Benchmark for Li8Nd7Ge10 (Cmmm)

### Volume
| source | value | notes |
|---|---|---|
| DFT (r2SCAN) | 20.44 Å³/atom | calculated |
| measured | 20.40 Å³/atom | 200 K, diffraction |